Computed values

Crystal, Symmetry, Case, Theory, Remark, Result, measured
monoclinic AgCuCl4, P2/c, -, r2SCAN+D4, -, V/N 23 A^3/atom, -
KU2O6, P212121, -, r2SCAN+U, -, largest atom-resolved magnetic moment 0.89 Bohr magnetons; saturation magnetic polarisation J_s 0.00 T; ferromagnetic stabilization energy relative to the lowest competing magnetic order -4 meV per magnetic atom, -
KAl(SO4)2, R-3, -, hybrid DFT (HSE06), -, theoretical E_g 7.9 eV, -
trigonal MgGa2S4, P-3m1, -, r2SCAN+rVV10, -, D_calc 3.36 g/cc; energy above the convex hull of competing phases 8 meV/atom; crystal binding energy relative to isolated atoms 3.96 eV per atom, -
VReBr3Cl3, P3, -, r2SCAN+U, -, ΔH_f -0.9 eV per atom, -
tetragonal Rb4CdV5O15Cl, P4, -, DD-r2SCANH with spin-orbit coupling, -, difference between the lowest direct and fundamental band gaps (E_dir − E_g) in DD-r2SCANH 0.04 eV, -
YCu5O8Cl, Immm, element: Li, derived from the filling of voids (a learned potential's choice of filling), -, Li insertion capacity 46 mAh/g, -
Na3MnCrS5, C2/m, -, DFT-PBE, -, V/N 19 A^3/atom, -
tetragonal Sr2CuTeO6, I4/m, -, constrained RPA (on PBEsol's bands without spin), -, "cRPA Hubbard U for the frontier d bands 1.9 eV; U/W (cRPA, frontier d bands) 2.96; interionic electron-transfer cost normalised to the hopping-induced spread of the orbitals 3.06", -
triclinic Na3P2S6Cl, P1, -, hybrid DFT (HSE06), -, theoretical E_g 3.6 eV, -
Mg2RuH6, Fm-3m, -, r2SCAN+rVV10, -, D_calc 3.62 g/cc; energy above the convex hull of competing phases -103 meV/atom; crystal binding energy relative to isolated atoms 3.11 eV per atom, -
Ba2ZnO2Br2, I4/mmm, -, DFT (r2SCAN), -, net magnetization 0.0 μ_B/atom, -
hexagonal TmLuF6, P-6, -, hybrid DFT (HSE06), 4f levels left out, theoretical E_g 10.2 eV, -
cubic PbO, P213, -, DFT (r2SCAN), -, net magnetization 0.0 μ_B/atom, -
rhombohedral CrO2H, R-3m, -, r2SCAN+rVV10, -, V/N 8 A^3/atom, CrO2H (Pmn21): volume 7.82 Å³/atom (diffraction)
rhombohedral TlYZr3S8, R-3m, -, r2SCAN+rVV10, -, B_0 27 GPa, -
A15 Mo3Al, Pm-3n, -, DFT-PBE, -, G 122.3 GPa; Young's modulus of elasticity 310 GPa, -
tetragonal HfCrC, P4/nmm, -, DFT (r2SCAN), -, V/N 13 A^3/atom, -
hexagonal TiCdB, P63/mmc, -, DFT (r2SCAN), -, V/N 14 A^3/atom, -
rhombohedral K4Co2Ta2O11, R-3m, -, r2SCAN+U, -, theoretical minimum vertical gap between the valence and conduction bands 1.40 eV, -
monoclinic ordered Zr0.5Ti0.5Se2S, Pm, -, vdW-DF-cx, -, theoretical difference between the minimum direct gap and the fundamental band gap of the freestanding monolayer 0.17 eV; isolated-layer ionization energy IE (work function if metallic) 5.36 eV; work function difference ΔΦ between the two faces of a free-standing layer 0.17 eV; theoretical ΔE_g (free-standing 1L − bulk) 0.03 eV; isolated-layer net areal moment density m/A 0 μB per nm², -
trigonal LiCoMoCl6, P312, -, r2SCAN+rVV10, -, V/N 21 A^3/atom, -
I-Cu2WS4, -, -, r2SCAN+rVV10, -, D_calc 4.96 g/cc; energy above the convex hull of competing phases 35 meV/atom; crystal binding energy relative to isolated atoms 4.66 eV per atom, -
hexagonal SmPtSn, P-62m, -, DFT-PBE, -, ΔH_f -1.1 eV per atom, -